DFT-PBEsol predicts that the hafnium niobium tin carbide HfNb₄SnC₄ (R3m) has a ρ of 9.14 g/cm^3 and a DOS at EF of 0.33 per eV per atom.
DD-RSH-CAM with spin-orbit coupling predicts that cesium tin chloride (R3m) has a calculated electronic band gap of 2.00 eV. Measurements on CsSnCl3 (cubic perovskite, Pm-3m) find a band gap of 2.83 eV (powder, 300 K, UV-visible diffuse reflectance).